Crystal & Space group & System & Theory & Result & lab value \\
\hline
SrAl2Te4 & #97 & - & TPSS & theoretical direct band gap 1.801 eV & - \\
FeOCl-type zirconium nitride chloride & - & - & HSE06+D3(BJ) & theoretical direct band gap 2.933 eV & ZrNCl (R-3m): smallest direct gap = 3.4 eV (at an unstated temperature, by optical absorption) \\
NaTl3Br4 & Cmmm & +3% uniaxial strain along [010], other dimensions held & GGA-PBEsol & theoretical direct band gap 1.891 eV & - \\
K4H4TeSSe2 & #8 & - & HSE12s & theoretical direct band gap 3.731 eV; hole effective mass (harmonic mean over directions) 1.039 mₑ; shear modulus (VRH average) 5.31 GPa; polycrystalline Young's modulus (Hill) 13.87 GPa; ν (Hill average) 0.306; aggregate compressional wave velocity VP 2.792 km s⁻¹ & - \\
wurtzite BP & P63mc & - & SOGGA11 & theoretical direct band gap 2.824 eV & BP (F-43m): smallest direct gap = 4.25 eV (film, photo- and electroreflectance) \\
chalcopyrite copper aluminum telluride & - & under biaxial strain of -2.4% in the (001) plane & M11 & theoretical direct band gap 6.532 eV & unstrained CuAlTe2 (I-42d): band gap = 2.06 eV (approximate) \\
Ge2N2O & #36 & -1% [010] uniaxial strain & GGA-PBEsol & theoretical direct band gap 2.928 eV & - \\
berndtite (tin(IV) sulfide) & #164 & at a pressure of 1.5 GPa & r2SCAN+D3(BJ) & theoretical direct band gap 2.295 eV & SnS2 (P-3m1) at ambient pressure: smallest direct gap = 2.88 eV (optical measurement) \\
Sc4InAl2N7 & R3m & - & r2SCAN+rVV10 & theoretical direct band gap 2.047 eV & - \\
Cs3RbN6I2 & #75 & - & GGA-PBEsol & theoretical direct band gap 4.212 eV & - \\
SnPAsO6 & #149 & - & HSE & theoretical direct band gap 4.102 eV; hole effective mass (harmonic mean over directions) 0.527 mₑ; shear modulus (VRH average) 66.80 GPa; polycrystalline Young's modulus (Hill) 173.7 GPa; C11 335.2 GPa; C12 127.6 GPa & - \\
ordered Ga0.5Al0.5S & #187 & - & HSE06+D3 & theoretical direct band gap 3.279 eV & - \\
Tl2LiIrCl6 & #87 & - & HSE12s & theoretical direct band gap 3.196 eV; hole effective mass (harmonic mean over directions) 1.433 mₑ; shear modulus (VRH average) 7.03 GPa; polycrystalline Young's modulus (Hill) 19.32 GPa; C11 46.93 GPa; C12 14.81 GPa & - \\
Mg2CdO3 & #164 & - & GW (G0W0 from r2SCAN) & theoretical direct band gap 4.172 eV & - \\
ordered Ga0.8Al0.2P & #82 & - & LDA & theoretical direct band gap 1.998 eV & - \\
GaAl2Sb3 & #156 & at a pressure of 2 GPa & evGW0@r2SCAN & theoretical direct band gap 1.549 eV & - \\
Sr4SbTe2Cl & I4/mmm & +1.2% biaxial strain in the (100) plane & HSE & theoretical direct band gap 1.842 eV & - \\
Al4CN2O & #121 & - & DD-r2SCANH & theoretical direct band gap 4.311 eV & - \\
germanium(IV) sulfide & #72 & keeping the SiS2 lattice & r2SCAN0 & theoretical direct band gap 4.110 eV & - \\
ScNiBi & #216 & keeping the YNiBi lattice & rSCAN & theoretical direct band gap 0.640 eV & - \\
CaSc2Se4 & #97 & keeping the CaAl2Se4 lattice & r²SCAN & theoretical direct band gap 1.309 eV & - \\
InTaO4 & F-43m & - & B3LYP & theoretical direct band gap 5.942 eV & - \\
Ba3TiSe5 & I4/mcm & on the lattice of Ba3SiSe5 & M06-2X & theoretical direct band gap 3.865 eV & - \\
Li2AlRhO4 & #10 & - & HSE & theoretical direct band gap 3.643 eV & - \\
NaBaSrO6I & #146 & - & CAM-B3LYP & theoretical direct band gap 7.068 eV & - \\
Hf2PtS5Se & P3m1 & - & r2SCAN+D3(BJ) & theoretical direct band gap 1.605 eV & - \\
Rb4AuCl3 & #221 & keeping the K4AuCl3 lattice & HSE & theoretical direct band gap 4.173 eV & - \\
H2HgF4 & #12 & - & QSGW & theoretical direct band gap 7.998 eV & - \\
SnGeSi4 & #119 & under biaxial strain of -0.75% in the (001) plane & HSE & theoretical direct band gap 0.887 eV & - \\
CaZn4Se4Te & #44 & +3% [100]/[010] shear strain & mBJ & theoretical direct band gap 2.371 eV & - \\
LiCuHfBr6 & #146 & - & optB88-vdW & theoretical direct band gap 2.093 eV & - \\
Ag3AlGa2O6 & #12 & - & WC & theoretical direct band gap 1.117 eV & - \\